CoZnO₂ (Cm), -1.5% biaxial strain in the (001) plane by PBE+U -> computed band gap 0.45 eV
MoFeSn (P6₃/mmc) by GGA-PBE -> computed band gap 0.00 eV
SnSi₂O₆ (C2), -2% uniaxial strain along [001] by HSE06@PBE -> computed band gap 5.22 eV
ordered Ge₀.₇₅Si₀.₂₅O₂ (R-3) by HSE -> computed band gap 3.56 eV
Y₂Ni₁₂As₇ (P-6), +2% biaxial strain in the (0001) plane by GGA-PBE -> computed band gap 0.00 eV
Ga4Te2SeS (P3m1) by GW (G₀W₀@PBEsol) -> computed band gap 0.40 eV
cubic NaTaO₃ by r²SCAN -> computed band gap 2.76 eV [lab value: NaTaO3 (perovskite, Pnma): band gap = 4.0 eV (powder, solid-state synthesis at 850 °C)]
Si₂GeC (P-4m2), -0.8% uniaxial strain along [110] by GFN1-xTB (tight binding) -> computed band gap 0.00 eV
InGaAlP₃ (Cm) by GGA-PBEsol -> computed band gap 1.42 eV
Si by LDA -> computed band gap 0.52 eV [lab value: band gap = 1.1 eV (bulk)]
ordered InTe₀.₅Se₀.₂₅S₀.₂₅ (P3m1), P3m1 order with 12% unlike pairs by HSE06@PBE -> computed band gap 0.49 eV
M'-YTaO₄, -2.4% biaxial strain in the (001) plane by HSE06@PBE -> computed band gap 5.91 eV [lab value: YTaO4 (P2/c): optical gap = 5.1 eV (at an unstated temperature, from absorption and luminescence, on a powder)]
ordered CdSe₀.₅Te₀.₅ (P-4m2) by r²SCAN -> computed band gap 0.91 eV
Ni3In2 (R-3m) by GGA-PBE -> computed band gap 0.00 eV
CdTiP2 (R3m) by HSE -> computed band gap 0.82 eV
AgBiO₂ (P4mm) by PBE0@PBE (remark: doubtful: the step to a band edge, which was taken from another method's bands, may not hold here) -> computed band gap 1.77 eV
AgCuSn₂ (P4mm) by rev-vdW-DF2 -> computed band gap 0.00 eV
cinnabar-type HgTe by GGA-PBE -> computed band gap 0.59 eV [lab value: HgTe (F-43m): band gap = 0 eV (a semimetal, at an unstated temperature)]
In₆P₅As (P3m1) by HSE06@PBE -> computed band gap 0.80 eV
SnHfS₃ (Pnma), -3% uniaxial strain along [010] by RPBE -> computed band gap 0.88 eV
rock-salt SrS (Fm-3m) by LDA -> computed band gap 2.18 eV [lab value: band gap = 4.3 eV (face-centred cubic)]
WMoO6 (Amm2) by RPBE -> computed band gap 1.48 eV
TiIr₄Al (F-43m), on the lattice of TiCo4Al by GGA-PBEsol -> computed band gap 0.00 eV
gamma-GaSe, +1.5% biaxial strain in the (0001) plane by GW (G₀W₀@PBE) -> computed band gap 1.29 eV [lab value: unstrained GaSe (R3m): band gap = 2.01 eV (295 K, photoluminescence peak)]